{"formula": "Lu₃Pd₂Ga₉", "sg": "Immm", "xc": "r²SCAN", "calculated density [g/cm3]": 9.33, "decomposition energy ΔE_d (compound minus competing phases) [meV atom⁻¹]": -2, "cohesive energy per atom [eV/atom]": 3.98, "electronic DOS g(E_F) [per eV per atom]": 0.16}
{"formula": "Sc₃Ge₇", "sg": "Cmmm", "xc": "PBEsol", "calculated density [g/cm3]": 6.07, "decomposition energy ΔE_d (compound minus competing phases) [meV atom⁻¹]": 27, "electronic DOS g(E_F) [per eV per atom]": 0.31}
{"formula": "UPt₃", "sg": "Pm3̄m", "experimental value": "UPt3 (hexagonal, P63/mmc): bulk modulus 208 GPa (adiabatic, approximate)", "xc": "r²SCAN", "incompressibility [GPa]": 200}
{"formula": "Ti₂SnO₆", "sg": "P4₂/mnm", "xc": "HSE06", "N_v*K* (electrons, HSE06)": 1.2, "m_e* (HSE06, lightest direction) [m_0]": 0.65, "m_e* (HSE06, heaviest direction) [m_0]": 1.92, "min[E_CB2(k) − E_CB1(k)] for k near the CBM (HSE06) [eV]": 0.46, "assured Fermi surface complexity factor for electrons from HSE06": 1.2, "assured m*_DOS,e (HSE06) [m_0]": 1.29}
{"formula": "Rb₂VO₃", "sg": "Cmce", "case": "ion: Cu, by: interstitial, directions: 1", "xc": "a search for hops corrected in HSE06 (with a learned potential, which alone relaxed some or all structures)", "lowest barrier to long-range interstitial Cu migration with the HSE06 hybrid functional [eV]": 0.814}
{"formula": "zirconium disilicide (ZrSi₂)", "sg": "Cmcm", "case": "(151) slab", "xc": "r²SCAN", "surface energy σ [J/m^2]": 1.66}
{"formula": "HfTaSe₄", "sg": "Pm", "xc": "r²SCAN", "shear modulus μ [GPa]": 19, "E [GPa]": 47}
{"formula": "Sr₂CuO₂Cl", "sg": "R3̄m", "xc": "derived from HSE06, and from the study of self-trapping (r2SCAN, with the carrier's self-interaction removed), with any spin-orbit correction", "computed bandgap with any SOC correction, minus the depth of the hole polaron level [eV]": 3.02}
{"formula": "D03 LaMg₃", "case": "(110) slab", "xc": "r²SCAN", "r2SCAN-calculated energy of nondissociative adsorption of H₂ [eV]": -0.22}
{"formula": "Cd₂SiS₄", "sg": "I4̄2m", "xc": "r2SCAN+U, scaled to measurement", "r²SCAN+U emission energy E_em of Mn²⁺ [eV]": 1.90}
{"formula": "stannite Cu₂CdSnTe₄", "xc": "the study of doping limits (r2SCAN+rVV10, against HSE06's band edges)", "E_F − E_V at the p-type doping limit [eV]": -0.06, "CBM energy minus n-type Fermi-level pinning energy [eV]": 0.288}
{"formula": "NbNi", "sg": "Pmma", "xc": "r2SCAN+rVV10", "calculated density [g/cm3]": 9.02, "decomposition energy ΔE_d (compound minus competing phases) [meV atom⁻¹]": 91, "cohesive energy per atom [eV/atom]": 5.97, "electronic DOS g(E_F) [per eV per atom]": 0.81}
{"formula": "L12 Pt₃In", "sg": "Pm3̄m", "experimental value": "volume 15.86 Å³/atom (diffraction)", "xc": "r2SCAN+rVV10", "volume [A^3/atom]": 16.0}
{"formula": "InNb₆Te₃Se₅", "sg": "P6̄", "xc": "r2SCAN+rVV10", "volume [A^3/atom]": 21.6}
{"formula": "Nb₃Tc₂", "sg": "P4/mmm", "xc": "r²SCAN", "elongation of the equilibrium crystal shape": 1, "flatness of the Wulff polyhedron": 1, "area fraction of the dominant facet family in the Wulff shape [%]": 36, "weighted surface energy of the Wulff shape [J/m^2]": 2.869, "formation energy at a particle size of 5 nm [eV/atom]": 0.025, "equilibrium crystal shape (ECS) sphericity Ψ": 0.96}
{"formula": "Er₄SiSe₃", "sg": "I4/mmm", "case": "face: (0 0 1)", "xc": "r2SCAN+rVV10, with faces that a learned potential relaxed and DFT didn't", "formation energy of a 5 nm nanoparticle from MLIP-relaxed slabs (no DFT relaxation) [eV/atom]": -1.639}
{"formula": "cadmium metaarsenate (CdAs₂O₆)", "sg": "P3̄1m", "case": "(101̄1) slab", "xc": "the study of adsorption in HSE06+D4 (starting from r2SCAN's structures)", "ΔE_ads(H₂O) at the HSE06-D4 level [eV]": -1.30}
{"formula": "La₃Rh₄Ge₄", "sg": "Immm", "xc": "r²SCAN", "volume [A^3/atom]": 20.5}
{"formula": "CuHg₂InS₄", "sg": "I4̄2m", "xc": "r²SCAN", "calculated density [g/cm3]": 6.25, "decomposition energy ΔE_d (compound minus competing phases) [meV atom⁻¹]": 15, "cohesive energy per atom [eV/atom]": 2.80}
{"formula": "Y₂Zn₇Al", "sg": "P4mm", "xc": "r²SCAN", "magnetic moment [μ_B/atom]": 0.00}
{"formula": "BaSn₃O₄", "sg": "P3̄m1", "case": "(0001) slab", "xc": "r²SCAN", "surface energy σ [J/m^2]": 0.03}
{"formula": "Ca2PtIrO6", "sg": "C2/m", "xc": "r²SCAN", "E_f [eV/atom]": -1.85}
{"formula": "PbPr₂I₂", "sg": "R3̄m", "xc": "r2SCAN+rVV10", "incompressibility [GPa]": 23}
{"formula": "CaEr2Te4", "sg": "P2/m", "xc": "r2SCAN+rVV10", "remark": "4f moments left out", "magnetic moment [μ_B/atom]": 0.00}